Calculated properties

Task: estimate the r2SCAN with HSE06 band edges result for F on S's site in DyPS4 (I41/acd) (site 32g at 0.09 0.11 0.0, in the growth that favours it most).
Answer: formation energy with Fermi level at valence band top (charge +1) -0.24 eV, formation energy with Fermi level at valence band top (charge 0) 1.67 eV and formation energy with Fermi level at valence band top (charge -1) 3.17 eV

Q: What does r2SCAN+U give for a (001)-oriented MnAlF5 surface (Cmcm) (terminated by a half-occupied layer of Mn over 2 F, from the bulk band edges)?
A: The electron affinity is 2.69 eV.

Task: estimate the r2SCAN result for a (101)-oriented ThCr2Si2-type HoIr2Si2 surface (terminated by Ho over Ir).
Answer: work function 2.79 eV

Q: What does HSE06 give for the Pm(Ag) defect in Ag3NbSe2S2 (Cmm2) (multiplicity 4, Wyckoff letter c, fractional position 0.25, 0.25, 0.5) (remark: 4f levels left out)?
A: The transition level above valence band (+2/+1) is 0.45 eV, the transition level below conduction band (+2/+1) is 1.83 eV, the transition level above valence band (+1/0) is 1.19 eV and the transition level below conduction band (+1/0) is 1.09 eV.

Task: estimate the r2SCAN result for Ca and O on each other's sites in CaO3 (Aea2) (charge: 0) (remark: ends as another defect, in which an exchanged atom lies far from the site that it was given).
Answer: energy to exchange two nearby atoms 5.20 eV

Task: estimate the r2SCAN with HSE06 band edges result for the Si(Ga) defect in wurtz-stannite AgCd2GaS4 (in the growth regime where the defect forms most readily) (remark: further charges may be stable).
Answer: formation energy with Fermi level in mid gap 0.12 eV

Q: What does r2SCAN with HSE06 band edges give for the H(i) defect in TaVO5 (P21/c) (in the growth regime where the defect forms most readily) (remark: further charges may be stable)?
A: The formation energy with Fermi level at valence band top (charge +1) is -2.51 eV and the formation energy with Fermi level at valence band top (charge 0) is 0.68 eV.

Task: estimate the r2SCAN+rVV10 with HSE06 band edges result for the F(Se) defect in 3R-molybdenum(IV) selenide (Wyckoff position 3a (0, 0, 0.25)).
Answer: transition level above valence band (+1/0) 0.77 eV, transition level below conduction band (+1/0) 0.64 eV, transition level above valence band (0/-1) 1.28 eV and transition level below conduction band (0/-1) 0.13 eV

Q: What does HSE06 give for Mg(Hf)–La(Hf) in m-hafnium(IV) oxide?
A: The binding energy (positive if they attract) (La_Hf(-1) + Mg_Hf(-2) → La_Hf–Mg_Hf(-3)) is -0.14 eV.

Q: What does r2SCAN give for monoclinic barium iridium trioxide (C2/m)?
A: The volume is 14.0 Å³ per atom.
As measured, BaIrO3 (Pm-3m) has a volume of 13.79 Å³/atom (diffraction).

Task: estimate the HSE06 result for the H(i) defect in NaAu(IO3)4 (P1).
Answer: transition level above valence band (+1/0) 2.62 eV, transition level below conduction band (+1/0) 0.97 eV, transition level above valence band (0/-1) 3.13 eV and transition level below conduction band (0/-1) 0.46 eV

Q: What does r2SCAN+U give for a (132)-oriented MnFe3O5 surface (Cmcm) (terminated by O (out of FeO) over Fe (out of FeO) and O, from the bulk band edges)?
A: The ionization energy is 4.55 eV.

Q: What does HSE06 give for the O(i) defect in orthorhombic silver aluminium oxide?
A: The transition level above valence band (-1/-2) is 2.13 eV and the transition level below conduction band (-1/-2) is 0.26 eV.

Task: estimate the HSE06 result for YbBiBr6 (R3).
Answer: calculated layer band gap 2.28 eV

Q: What does r2SCAN with HSE06 band edges give for the Va(Ge) defect in ordered Ge0.3125Si0.6875 (Cm) (Wyckoff position 2a (0.87, 0, 0.06))?
A: The emission width at 300 K (hole capture at charge -1) is 0.23 eV.

Task: estimate the r2SCAN with HSE06 band edges result for the Va(Sr) defect in double perovskite strontium aluminum niobate (in the growth regime where the defect forms most readily) (remark: further charges may be stable).
Answer: formation energy with Fermi level in mid gap 0.34 eV

Q: What does r2SCAN give for a (001)-oriented EuPdGa3 surface (Cmcm) (terminated by a half-occupied layer of EuPdGa over 2 Ga)?
A: The tensile surface stress averaged over directions is 0.3 N/m.

Q: What does r2SCAN+rVV10 give for the (100) facet of ammonium heptafluoroprotactinate(V) (P21/c) (terminated by a half-occupied layer of H2F2 over H)?
A: The outer atoms move out from slab middle (H) is 0.36 Å and the outer atoms move out from slab middle (F) is 0.01 Å.

Task: estimate the r2SCAN with HSE06 band edges result for S on As's site in zinc-blende GaAs (F-43m) (remark: further charges may be stable).
Answer: transition level below conduction band (+1/0) 0.01 eV
As measured, GaAs (zincblende, F-43m) has a defect level below the conduction band of 0.0061 eV (for S, donor).

Q: What does r2SCAN+rVV10 with HSE06 band edges give for F on Se's site in SrLaAgSe2S (Cmcm) (in the growth that favours it most) (remark: further charges may be stable)?
A: The formation energy with Fermi level in mid gap is 1.77 eV.

Q: What does r2SCAN give for a (0001)-oriented LaInPO surface (R-3m) (terminated by O over La)?
A: The tensile surface stress averaged over directions is 3.4 N/m.

Task: estimate the r2SCAN with HSE06 band edges result for the Sn(Ca) defect in Ca6SnO8 (Fm-3m) (remark: further charges may be stable).
Answer: emission width at 300 K (hole capture at charge 0) 0.66 eV

Q: What does r2SCAN give for the (0001) surface of Ba6Pd2Ag (P-31m) (ending in Ag over 3 Ba)?
A: The work function is 3.06 eV.

Task: estimate the r2SCAN+rVV10 with HSE06 band edges result for Zn vacancy in Mg2ZnTe3 (Cc).
Answer: unpaired electrons (charge -1) 1 and unpaired electrons (charge -2) 0.00